First-principles data

## mercury zinc telluride (Hg3ZnTe4) [Pc]
DFT (PBEsol) results
configurational energy (I-42m ordering taken as zero): 4.168 meV per atom

## TiBi4 [Ibam]
DFT-LDA results
average volume per atom: 27.4 Å³ per atom

## lead oxide (PbO) [Fm-3m]
DFT (PBEsol) results
average volume per atom: 17.4 Å³ per atom
experimental value: PbO (P4/nmm): volume 19.83 Å³/atom (295 K, diffraction)

## PdCuIn intermetallic [P-6m2]
DFT (PBEsol) results
computed band gap Eg: 0.00 eV

## strontium manganese niobium oxide (Sr2MnNbO6) [Fm-3m], relaxed from I4/mmm
DFT (PBEsol) results
magnetic moment: 0.20 μB/atom

## lithium iodide (LiI) [P6_3/mmc]
PET-OMAD-S+D3(BJ) (machine-learned potential) results
E_f: -1.52 eV atom⁻¹
experimental value: LiI (Fm-3m): formation enthalpy -64.8 kcal/mol (single crystal, 298 K)

## W3Au [Pm-3n], +0.8% uniaxial strain along [111]
r2SCAN meta-GGA results
length of lattice vector a: 5.044 Å
density: 19.37 g cm⁻³
average nearest-neighbor distance: 2.596 Å
shortest Au nearest-neighbour distance: 2.819 Å
largest Au–ligand distance in the first coordination shell: 2.820 Å
mean strain normal to the load axis: -0.350 %

## ZnInGaSe3Te [P1], ordering with P1 symmetry, 67% of pairs unlike
PET-OMat-S (machine-learned potential) results
average volume per atom: 28.7 Å³ per atom

## thallium niobium oxide (Tl3NbO4) [I-42m]
HSE06 hybrid DFT results
density: 6.912 g cm⁻³
average nearest-neighbor distance: 2.182 Å
length of lattice vector a: 5.764 Å
c-axis length: 11.14 Å
average Tl-site bond length (4 nearest neighbors): 2.738 Å

## barium molybdenum selenide (BaMoSe3) [P6_3/mmc], at a pressure of 1 GPa
MS1 results
magnetic moment: 0.29 μB/atom

## calcium tungsten oxide (Ca2WO4) [I4/mmm]
r2SCAN+rVV10 results
remark: doubtful: it includes the strain energy of another functional's geometry
E_f: -2.71 eV atom⁻¹

## Co5NiCu intermetallic [I4mm]
r2SCAN meta-GGA results
density of states within about 0.2 eV of the Fermi energy: 0.736 states/eV per atom
spin polarization near the Fermi level: -65.94 %
max. atomic spin moment ms: 1.974 Bohr magnetons

## Lu2Se3 [R-3], on the lattice of Sc2Se3
r2SCAN meta-GGA results
conduction-band effective mass: 0.49 mₑ

## CuS2C2O6F6 [P-1], -1.5% uniaxial strain along [010]
PBEsol+DMFT results
largest persistent d-electron local moment in the paramagnet: 0.953 Bohr magnetons
largest instantaneous d-shell magnetic moment: 0.982 Bohr magnetons

## magnesium gold phosphide (Mg2Au5P2) [P4/mmm]
DFT-LDA results
density of states within about 0.2 eV of the Fermi energy: 0.277 states/eV per atom

## Cu2FeSiS4 [Pmn2_1], ++−− spin pattern
TM results
magnetic moment: 0.00 μB/atom

## chromium iridium telluride (CrIrTe) [Cmcm], at a pressure of 4 GPa
rVV10 results
density of states within about 0.2 eV of the Fermi energy: 0.448 states/eV per atom

## magnesium niobium carbide (MgNb2C) [R3m]
SevenNet-0 (machine-learned potential) results
incompressibility: 111 GPa

## sodium tin oxide (Na2Sn2O5) [C2/m]
MACE-MPA-0 (machine-learned potential) results
remark: without LO-TO splitting
highest phonon wavenumber at q = 0 (without LO–TO splitting): 750 1/cm

## anti-NiAs-type NbN
DFT (PBEsol) results
average volume per atom: 10.4 Å³ per atom
experimental value: volume 10.55 Å³/atom (diffraction)

## lead magnesium zinc sulfide (Pb2MgZnS4) [Pm], at the lattice parameters of Pb2MgZnSe4
WC results
remark: doubtful: a control may not isolate what it is meant to, or may not be quite as described
hole effective mass (harmonic mean over directions): 1.294 mₑ

## Nb5Mo [P-3m1]
DFT (PBEsol) results
average volume per atom: 17.1 Å³ per atom

## Al3Te4 [C2/m]
r2SCAN meta-GGA results
average volume per atom: 26.7 Å³ per atom

## C3H5AuFN [P2_1/m]
TASK results
remark: doubtful
hole effective mass (harmonic mean over directions): 2.418 mₑ